First-principles data

When a neutral Te vacancy (next to 3 Sc) in ScGe2SbTe5 (space group P3m1) (36-atom cell, from the pure elements) is calculated with PBE (remark: doubtful: it includes the strain energy of another functional's geometry), the defect formation energy is 2.97 eV.
When the (110) surface of TaTiC2 (space group P4/mmm) (8.8 Å film) is calculated with revPBE, the density of states within about 0.2 eV of the Fermi level is 0.242 states/eV per atom.
We ran PBEsol+D3(BJ) on a neutral Cd-on-Zn antisite (Cd_Zn) (site 1 of 2) in monoclinic Mg3CdZn2O6 (space group Cm) (vs. pure elements, 36 atoms/cell) (remark: doubtful: it includes the strain energy of another functional's geometry) and found that its defect formation energy is 0.76 eV.
We ran LDA on trigonal MnZnTe2 (space group P-3m1) and found that its density of states within about 0.2 eV of the Fermi level is 0.474 states/eV per atom, its mean Fermi velocity is 3.695 10⁵ m/s, its spin polarisation near the Fermi level is 0.62 % and its largest spin moment on one atom is 4.313 μB.
When the (11-20) surface of Al5P3As2 (space group R3m) (5.9 Å film) is calculated with PBE, the theoretical smallest direct gap is 0.407 eV.
When a neutral Ti-site vacancy (V_Ti) (site 2 of 2) in trigonal BaSr2Ti2SnO9 (space group P3m1) (vs. pure elements, 30 atoms/cell) is calculated with PBE, the defect formation energy is 14.43 eV.
When the (110) face of cubic Li2PtSb (space group F-43m) (18.0 Å thick) is calculated with PBE, the density of states within about 0.2 eV of the Fermi level is 0.325 states/eV per atom.
We ran MS2 on Ba on the La site (Ba_La) (site 2 of 2) in orthorhombic LiLa4AuO8 (space group Cmmm) (substitution level 1/8) (remark: doubtful) and found that its net spin moment of the cell is 0.995 μB.
When rhombohedral Y2ScInN4 (space group R-3m) is calculated with PBEsol, the lattice constant a is 3.354 Å and the lattice constant c is 32.17 Å.
Experimentally, bulk MgO (Fm-3m) has a band gap of 7.8 eV. When the (001) face of periclase (MgO) (12.8 Å thick) is calculated with PW91, the theoretical band gap is 3.61 eV.
We ran HSE06 on a neutral Mg-on-Si antisite (Mg_Si) in trigonal MgAl2SiO6 (space group P-3m1) (40-site supercell) and found that its theoretical widest gap near the Fermi level is 4.741 eV, its theoretical gap between filled and empty levels is 0.000 eV, its net spin moment of the cell is 1.985 μB and its largest spin moment on one atom is 0.226 μB.
When a neutral O interstitial defect (O_i) in rhombohedral ordered Sc0.5Ga0.5N (space group R-3m) (vs. pure elements, 28 atoms/cell) is calculated with WC (remark: doubtful: it includes the strain energy of another functional's geometry), the defect formation energy is 0.49 eV.
When monoclinic PtPdNi2Si4 (space group Pm) is calculated with LDA (remark: doubtful: it includes the strain energy of another functional's geometry), the energy of formation is -0.64 eV per atom.
Experimentally, the (110) surface of GaSb (F-43m) has an electron affinity of 4.06 eV (single crystal, (110) face, photoelectric threshold minus gap). When the (110) surface of zinc-blende GaSb (space group F-43m) (8.6 Å film) is calculated with HSE06@PBE, the electron affinity is 3.72 eV.
Experimentally, the (110) surface of GaP (F-43m) has an ionisation energy of 5.95 eV ((110) face). When the (110) surface of zinc-blende GaP (space group F-43m) (11.5 Å film) is calculated with PBE+D3(BJ), the ionization potential is 5.34 eV.
We ran AM05 on the (110) face of orthorhombic TaMo2 (space group Fmmm) (3.9 Å thick) (remark: doubtful: it includes the strain energy of another functional's geometry) and found that its surface energy is 3.42 J/m².
We ran r²SCAN on a neutral In-on-Na antisite (In_Na) in cubic Na3AgIn2 (space group Fd-3m) (24-site supercell) (remark: doubtful: the average over energy may be far from the value at the Fermi level itself, and can even change the other way) and found that its density of states within about 0.4 eV of the Fermi level is 0.325 states/eV per atom.
When the (110) face of tetragonal ordered Ta0.5Nb0.5Se4 (space group P422) (12.5 Å thick) is calculated with PET-OMat-S (machine-learned potential), the surface energy is 0.05 J/m².
We ran MACE-MPA-0 (machine-learned potential) on YSc4N5 (space group C2/m) (remark: without LO-TO splitting) and found that its top optical phonon is 613 cm⁻¹.
We ran PBEsol on tetragonal Ti2RuAl3 (space group I-4m2) and found that its lattice constant a is 4.025 Å and its lattice constant c is 22.67 Å.
When the (001) face of CrB-type CaSi (5.8 Å thick) is calculated with RPBE, the work function is 3.38 eV.
We ran PBE+D3(BJ) on monoclinic Sn2STe2Se (space group P2/m) and found that its density is 6.056 g/cm³, its mean distance to the nearest neighbour is 2.778 Å, its lattice constant a is 6.826 Å, its lattice constant b is 3.921 Å, its lattice constant c is 12.37 Å and its β of the conventional cell is 91.91 °.
When S on the P site (S_P) in a sheet of Zn2PI (substitution level 1/9) is calculated with HSEsol, the theoretical gap between filled and empty levels is 1.037 eV, the net spin moment of the cell is 1 μB and the largest spin moment on one atom is 0.281 μB.
When a freestanding sheet of hexagonal PbI2 (space group P63mc) (2-layer stack) is calculated with HSE06@PBE, the ionization potential is 6.67 eV.